DFT results

Calculations on Sn2TeS (P4/mmm) with rev-vdW-DF2 yield a V/N of 30.0 Å³/atom. Calculations on tetragonal LaLiO₆Ti₂ (I4̄2m, #121) with RPBE yield a V/N of 11.7 Å³/atom. Calculations on Ru2Ir2Cu3Al7 (P4mm) (-1.2% biaxial strain in the (100) plane) with PET-OMAD-S (machine-learned potential) yield a V/N of 12.9 Å³/atom. With DFT-PBEsol, we obtain for trigonal Ge₅Si₃ (P3m1, #156) a V/N of 21.8 Å³/atom. With EAM (force field), we obtain for orthorhombic Al₃Co₆TaTi₂ (Pmm2, #25) (biaxial ε∥ = +0.5%, (001) plane) a V/N of 13.9 Å³/atom. Calculations on tetragonal O₆SnSr₂Ti (P4/mbm, #127) with MACE-MPA-0 (machine-learned potential) yield a V/N of 12.9 Å³/atom. Calculations on rhombohedral Cu₃Mg₄O₇ (R3̄m, #166) with DFT-r2SCAN yield a V/N of 9.3 Å³/atom. Calculations on MgCdSnGeO6 (R3) (-2% uniaxial strain along [1-100]) with PET-MAD-S 1.6 (machine-learned potential) yield a V/N of 10.8 Å³/atom. Calculations on trigonal CdMgO₃Zn (P3m1, #156) (biaxial ε∥ = -2%, (0001) plane) with PET-OMat-S (machine-learned potential) yield a V/N of 10.8 Å³/atom. With DFT-PBE, we obtain for tetragonal cadmium fluoride (P4₂/mnm, #136) (biaxial ε∥ = +2.4%, (001) plane) a V/N of 16.4 Å³/atom. As measured, unstrained CdF2 (Fm-3m) has a volume of 13.03 Å³/atom (diffraction). With DFT-PBE, we obtain for orthorhombic SRO (Imma, #74) a V/N of 12.5 Å³/atom. When SrRuO3 (Pnma) is measured, the volume is 12.08 Å³/atom (diffraction). With PBE+D3(BJ), we obtain for trigonal Ga₃InS₄ (P3m1, #156) a V/N of 22.5 Å³/atom. With PET-OMAD-S+D3(BJ) (machine-learned potential), we obtain for tetragonal zirconium silicate (I4₁/amd, #141) (biaxial ε∥ = +3%, (100) plane) a V/N of 11.2 Å³/atom. Experimentally, unstrained ZrSiO4 (I41/amd) has a volume of 10.93 Å³/atom (diffraction). With DFT-PBEsol, we obtain for tetragonal NbRu (under uniaxial strain of -1% in the [110] direction) a V/N of 15.4 Å³/atom. Experiment gives unstrained NbRu (P4/mmm) a volume of 15.88 Å³/atom (diffraction). Calculations on h-boron nitride (P6₃/mmc, #194) (under uniaxial strain of -0.75% in the [0001] direction) with DFT (LDA) yield a V/N of 8.5 Å³/atom. In experiments on unstrained BN (P63/mmc), the volume is 9.04 Å³/atom (diffraction). With spline MEAM (force field), we obtain for hexagonal diamond Si (P63/mmc) (-1% biaxial strain in the (10-10) plane) a V/N of 19.8 Å³/atom. When unstrained Si (Fd-3m) is measured, the volume is 20.02 Å³/atom (diffraction). With SevenNet-0 (machine-learned potential), we obtain for tetragonal Hf₂NbO₈Ti (P4̄2m, #111) a V/N of 10.9 Å³/atom. Calculations on trigonal Nb₂O₃Se (P3m1, #156) with PBE+D3(BJ) yield a V/N of 14.2 Å³/atom. With DFT-r2SCAN, we obtain for hexagonal AgRb₅Te₃ (P6̄2m, #189) (at 2 GPa) a V/N of 41.3 Å³/atom. With DFT-PBE, we obtain for trigonal MgPbSeTe (P3m1, #156) a V/N of 37.6 Å³/atom. With DFT-PBE, we obtain for tetragonal Ba₂O₆TiZr (P4mm, #99) (biaxial ε∥ = -1.5%, (110) plane) a V/N of 13.9 Å³/atom. Calculations on monoclinic AlCu₂LaO₄ (C2/m, #12) (at 5 GPa) with SevenNet-l3i5+D3(BJ) (machine-learned potential) yield a V/N of 13.0 Å³/atom. With DFT (LDA), we obtain for Ni2STe (R3m) (-1.2% biaxial strain in the (0001) plane) a V/N of 16.1 Å³/atom. With DFT-r2SCAN, we obtain for GeSi3 (P3m1) a V/N of 20.7 Å³/atom.